Simulation summary

With DFT (LDA), we obtain for rhombohedral V₃Cr₃Sn₂ (R32) (1 + 1 superlattice) a DOS within ~0.4 eV of EF of 0.774 states/eV per atom.
With DFT (LDA), we obtain for monoclinic BaNiSn (C2/m) a DOS within ~0.4 eV of EF of 0.619 states/eV per atom.
Calculations on tetragonal ordered Mo₃Mg₀.₅Cd₀.₅ (P-4m2) (2 + 2 superlattice) with r2SCAN+D3(BJ)-ATM+SOC (remark: doubtful: the average over energy may be far from the value at the Fermi level itself, and can even change the other way) yield a DOS within ~0.4 eV of EF of 0.709 states/eV per atom.
With DFT-HSE06, we obtain for hexagonal AgHgGa₂O₄ (P-6m2) a DOS within ~0.4 eV of EF of 0.178 states/eV per atom.
With AM05, we obtain for monoclinic Y₂PdPb (P2₁/m) a DOS within ~0.4 eV of EF of 0.563 states/eV per atom.
With DFT-PBEsol, we obtain for Pd2Si (Fm-3m) a DOS within ~0.4 eV of EF of 0.479 states/eV per atom and a highest zone-center phonon frequency of the computed cell of 327.7 1/cm.
Calculations on tetragonal CuPdSn (I4/mmm) with r2SCAN+SOC yield a DOS within ~0.4 eV of EF of 0.363 states/eV per atom.
Calculations on monoclinic VPdIr₂Pt₂ (C2/m) (1 + 1 superlattice) with DFT (LDA) yield a DOS within ~0.4 eV of EF of 1.217 states/eV per atom.
Calculations on tetragonal TaMoRh₂ (P4/mmm) (3 + 3 superlattice) with DFT-PBEsol yield a DOS within ~0.4 eV of EF of 0.711 states/eV per atom.
Calculations on RuPtCoNi2Al3 (R3m) (2 + 2 superlattice) with DFT-PBEsol yield a DOS within ~0.4 eV of EF of 0.843 states/eV per atom, a spin polarisation in the vicinity of the Fermi level of -39.16 % and a maximum site-projected spin moment of 1.560 μB.
Calculations on CoGe2 (I4/mcm) with DFT-r2SCAN yield a DOS within ~0.4 eV of EF of 0.421 states/eV per atom.
Calculations on rhombohedral BaLa₂Fe (R3m) with HISS yield a DOS within ~0.4 eV of EF of 0.857 states/eV per atom.
Calculations on tetragonal YbNiPtAs₂ (P4/mmm) (2 + 2 superlattice) with DFT-r2SCAN (remark: doubtful: the average over energy may be far from the value at the Fermi level itself, and can even change the other way) yield a DOS within ~0.4 eV of EF of 2.029 states/eV per atom.
Calculations on cubic Fe₃Ge (Pm-3n) with DFT-HSE06 yield a DOS within ~0.4 eV of EF of 0.274 states/eV per atom, a spin polarisation in the vicinity of the Fermi level of -43.72 % and a maximum site-projected spin moment of 3.045 μB. Measurements on Fe3Ge (Pm-3m) find an ordered moment of 2.2 μB (for Fe, by magnetisation measurements).
Calculations on tetragonal Al₃SbTe₂ (I4/mmm) with DFT-PBEsol yield a DOS within ~0.4 eV of EF of 0.301 states/eV per atom.
Calculations on ScTiGe (P4/nmm) with DFT-r2SCAN yield a DOS within ~0.4 eV of EF of 0.779 states/eV per atom.